formula	space group	method	E_f [eV per atom]	experiment
Mg-Bi compound Mg4Bi	P-3m1, trigonal	PET-OMat-S (machine-learned potential)	0.0	-
strontium hexafluorozirconate	P312, trigonal	PBEsol	-3.8	-
V-Cr compound VCr2	C2/m, monoclinic	r2SCAN	0.1	-
Ba-Ru-In compound BaRuIn3	Pm-3m, cubic	HSE06	-0.4	-
lutetium lanthanum carbide LuLaC2	R-3m, rhombohedral	r2SCAN	0.0	-
tantalum niobium nitride TaNbN	P4/nmm, tetragonal	LDA	-1.0	-
Cd6TeSe5	P31m, trigonal	TM	-0.5	-
NaBiTe2	R-3m	GAM	-0.4	-
Mo-Ru compound MoRu	Pm-3m, cubic	revTPSS	0.4	-
Mg4Sb2O	I4/mmm, tetragonal	r2SCAN	-1.1	-
Sr4Au2AsP	P2/m	PBEsol	-0.8	-
lanthanum mononitride	P6_3/mmc, hexagonal	optB88-vdW	-1.5	LaN (Fm-3m): formation enthalpy = -316.9 kJ/mol, or -1.642 eV/atom (powder, 298 K, oxide melt solution calorimetry)
ordered NaMg0.5Zn0.5As	P-4m2, tetragonal	GAM	-0.1	-
Mg-Ag-Cu compound MgAgCu2	I4/mmm, tetragonal	r2SCAN	0.0	-
CdAlSbSe	R3m, rhombohedral	PBEsol	-0.4	-
indium gallium phosphide InGa2P3	Cc, monoclinic	SCAN+rVV10	-0.4	-